Task: estimate the MACE-MPA-0 (machine-learned potential) result for PuO in R-3m (+2.4% uniaxial strain along [1-100], other dimensions held) (remark: doubtful).
Answer: E_strain 6.396 meV atom⁻¹ and axial stress under uniaxial loading (tensile positive) 5.568 GPa

Task: estimate the DFT-LDA result for Ta3TiC4 in No. 221 (remark: doubtful: it includes the strain energy of another functional's geometry).
Answer: heat of formation -0.78 eV per atom

Q: What does HSE06 hybrid DFT give for ordered Mg0.25Cd0.5Zn0.25Te in No. 160 ((0001) plane strained biaxially by -2.25%, remaining dimensions unchanged)?
A: The computed bandgap energy is 1.84 eV.

Task: estimate the DFT-LDA result for Pt4Co4Ge in I4/mmm.
Answer: lowest optical-branch frequency at the BZ center (negative for an imaginary mode) 87.22 cm⁻¹

Q: What does TASK give for C12H12S4 in No. 14 (under an applied pressure of 3 GPa)?
A: The electron effective mass is 5.38 m₀.

Task: estimate the DD-r2SCANH result for Sc6AsN5 in P31m (+1% biaxial strain in the (0001) plane, other dimensions held).
Answer: computed bandgap energy 3.00 eV

Q: What does TASK give for Na2MnSnTe4 in No. 81?
A: The largest on-site spin moment is 4.434 Bohr magnetons.

Task: estimate the MACE-MPA-0 (machine-learned potential) result for V2Cu in No. 69 (ε_biax = +1.6% in the (001) plane).
Answer: E_strain 4.756 meV atom⁻¹ and mean in-plane stress σ∥ (positive = tensile) 3.575 GPa

Task: estimate the HSE06+D3 result for As2Se3 in No. 12.
Answer: V/N 24.1 A^3/atom
Experiment gives it a volume of 23.13 Å³/atom (diffraction).

Q: What does HSE06 hybrid DFT give for BaNiO2 in No. 63 (ε_biax = +2.4% in the (100) plane)?
A: The a is 5.690 Å, the b is 9.359 Å, the lattice parameter c is 4.902 Å, the calculated density is 5.801 g cm⁻³, the average nearest-neighbor distance is 2.079 Å and the shortest bond length from Ni to its first coordination sphere is 1.883 Å.
When BaNiO2 (Cmcm) is measured, a = 5.73, b = 9.2, c = 4.73 Å (diffraction, on the paper's own axes).

Q: What does DFT (PBEsol) give for BaEuIrZn6 in No. 156 (in the BaCaIrZn6 lattice)?
A: The average nearest-neighbor distance is 2.707 Å and the mean bond length between the Eu site and its 18 nearest neighbours is 3.351 Å.

Task: estimate the HISS result for Ni3Ag2IrCu9 in No. 8.
Answer: electronic DOS in a window of about ±0.4 eV centered on the Fermi energy 0.246 states/eV per atom, spin polarization P close to the Fermi level -5.72 % and largest on-site spin moment 0.975 Bohr magnetons

Q: What does DFT (PBEsol) give for BaCaRuInO6 in No. 216 (remark: not the ground state; without LO-TO splitting)?
A: The highest phonon wavenumber at q = 0 (without LO–TO splitting) is 804 cm⁻¹.

Q: What does HSE06 hybrid DFT give for RuPdSb in No. 216?
A: The heat of formation is -0.20 eV per atom.

Task: estimate the HSE06 hybrid DFT result for Mo3CAs in No. 63.
Answer: V/N 13.4 A^3/atom

Task: estimate the rev-vdW-DF2 result for Sc2CuGaO5 in No. 156.
Answer: V/N 11.8 A^3/atom

Q: What does MS2 give for BeZn3Te4 in P-4m2 (remark: doubtful: it includes the strain energy of another functional's geometry)?
A: The heat of formation is -0.41 eV per atom.

Task: estimate the DFT (PBEsol) result for LiCd2InSe4 in No. 121 (ε_biax = +3% in the (001) plane).
Answer: V/N 27.5 A^3/atom

Task: estimate the LAK result for Ta2Se3 in No. 11 (ε_biax = +3% in the (001) plane).
Answer: electronic DOS in a window of about ±0.2 eV centered on the Fermi energy 0.368 states/eV per atom

Task: estimate the r2SCAN meta-GGA result for Cs2CaMg2Te4 in No. 12 (remark: doubtful).
Answer: electron effective mass 0.42 m₀

Task: estimate the PBEsol+D3(BJ) result for C10H5ClO3 in No. 2.
Answer: computed bandgap energy 2.12 eV

Q: What does TASK give for C4S6 in No. 14 (ε_biax = -3% in the (010) plane) (remark: doubtful)?
A: The electron effective mass is 2.87 m₀.

Task: estimate the AM05 result for MgY2Ag in Amm2.
Answer: electronic DOS in a window of about ±0.2 eV centered on the Fermi energy 1.335 states/eV per atom and mean Fermi speed 2.276 10⁵ m/s

Task: estimate the HSE06+D3(BJ) result for C3H6Cl6Si3 in P-1 (at 2 GPa).
Answer: computed direct band gap 6.636 eV and hole effective mass (harmonic mean over directions) 2.673 m₀